Simulation summary

Calculations on CdCaO2 in P4/mmm with HSE06 yield a calculated band gap of 1.8 eV. In the lab, Cd0.5Ca0.5O (alloy, Fm-3m) shows an optical gap of 2.83 eV.
Calculations on ZnY2Se4 in R-3m with HSE06 yield a calculated band gap of 2.0 eV.
Calculations on WAlInO6 in P321 with r2SCAN+rVV10 yield a calculated band gap of 3.1 eV.
Calculations on AgPd6Ca in P63/mmc with r²SCAN yield a calculated band gap of 0.0 eV.
With r2SCAN+rVV10, we obtain for Al2Ga2Si11C11O6 in P3m1 a calculated band gap of 1.9 eV.
With HSE06, we obtain for CdAl3Sb3Te in Pmm2 a calculated band gap of 1.5 eV.
Calculations on PdGeO3 in Pnma with HSE06 yield a calculated band gap of 2.4 eV.
With HSE06, we obtain for Al2AsS in P-3m1 a calculated band gap of 1.6 eV.
Calculations on AlCu6KAs2 in R-3m with r²SCAN yield a calculated band gap of 0.0 eV.
Calculations on Ba3MoO6 in P1 with HSE06 yield a calculated band gap of 3.6 eV.
Calculations on NiCoCrNbO6 in R3 with HSE06 yield a calculated band gap of 3.3 eV.
Calculations on Sn2TeI2 in P21/m with G0W0 with spin-orbit coupling yield a calculated band gap of 1.6 eV.
With HSE06, we obtain for Li2O in P4/nmm a calculated band gap of 7.0 eV. As measured, Li2O (Fm-3m) has a band gap of 8.0 eV (single crystal).
Calculations on VGaNa4N4 in P21/c with r²SCAN yield a calculated band gap of 2.1 eV.
With r²SCAN, we obtain for VFe3Co4 in R-3m a calculated band gap of 0.0 eV.
Calculations on Zn4CdHg3Se8 in P-4 with G0W0 with spin-orbit coupling yield a calculated band gap of 1.1 eV.
Calculations on FeNdSi in P4/nmm with r2SCAN+rVV10 (remark: 4f levels left out) yield a calculated band gap of 0.0 eV.
With r²SCAN, we obtain for Pt2Dy2O7 in Imma (remark: 4f levels left out) a calculated band gap of 1.6 eV.
With HSE06, we obtain for Ti2GeO6 in Ibam a calculated band gap of 5.6 eV.
With HSE06, we obtain for Zn3NiMg2 in R-3m a calculated band gap of 0.0 eV.
Calculations on SnMgK2Se4 in I-42m with HSE06 yield a calculated band gap of 2.9 eV.
With HSE06, we obtain for CsLuTe2 in P63/mmc a calculated band gap of 2.0 eV.
With HSEsol, we obtain for CsKLiCuTe2 in P-4m2 a calculated band gap of 1.9 eV.
Calculations on rhombohedral As2Te3 with HSE06 yield a calculated band gap of 0.6 eV. In experiments on As2Te3 (monoclinic, C2/m), the band gap is 1.0 eV (0 K).